crystal, space group, system, theory, remark, result, observed
WMoSe2Te2, P-6m2, "(0001) biaxial strain, ε = -0.75%", PBE+D3(BJ), without LO-TO splitting, highest zone-center phonon 339 cm-1, -
AuCuSn2, Pnnm, -, GGA-PBEsol, -, lattice constant a 5.227 Å; lattice constant b 7.280 Å; lattice constant c 4.308 Å; density 10.09 g/cm³; mean distance to the nearest neighbour 2.671 Å, -
LiBiV2O7, C2, -, r2SCAN meta-GGA, -, hole mass (harmonic mean over directions) 1.384 m_e, -
CdZn4S5, R3m, "+2.4% equibiaxial strain in (10-10), other strain components zero", MACE-MPA-0 (machine-learned potential), -, "energy relative to the unstrained cell 10.97 meV/atom; mean in-plane stress, positive in tension 3.236 GPa", -
GeSiO4, Cc, "(100) biaxial strain, ε = +1%", BLYP, doubtful, hole mass (harmonic mean over directions) 8.227 m_e, -
InGaSe2, R3m, -, r2SCAN+D3(BJ)-ATM, -, volume 27 Å³/atom, -
WSSe, R3m, -, HSE06@PBE, -, calculated smallest direct gap 2.360 eV, "WSSe (alloy, P63/mmc): optical gap = 1.77 eV (1 layer, micro-photoluminescence peak)"
IrCu, Pm-3m, -, r2SCAN meta-GGA, doubtful: it includes the strain energy of another functional's geometry, formation energy 0.3 eV/atom, -
Ta3Nb4N7, C2/m, at a pressure of 1.5 GPa, GGA-PBE, -, density of states within about 0.4 eV of the Fermi level 0.386 states/eV per atom, -
Ti2W3Cu, C2, -, GGA-PBEsol, -, formation energy 0.2 eV/atom, -
Hf3Co3GeSi2, P-62m, -, r2SCAN meta-GGA, -, density of states within about 0.2 eV of the Fermi level 0.487 states/eV per atom; spin polarisation near the Fermi level 9.29 %; largest spin moment on one atom 0.617 μB, -
wurtzite-derived orthorhombic zinc tin nitride, Pna21, -, GGA-PBE, -, density 6.332 g/cm³; mean distance to the nearest neighbour 2.071 Å; lattice constant a 5.905 Å; lattice constant b 6.805 Å; lattice constant c 5.536 Å; mean distance from the Sn site to its 4 nearest neighbours 2.091 Å, "ZnSnN2 (Pna21): a = 5.954 Å (film, synchrotron XRD, on the paper's own axes)"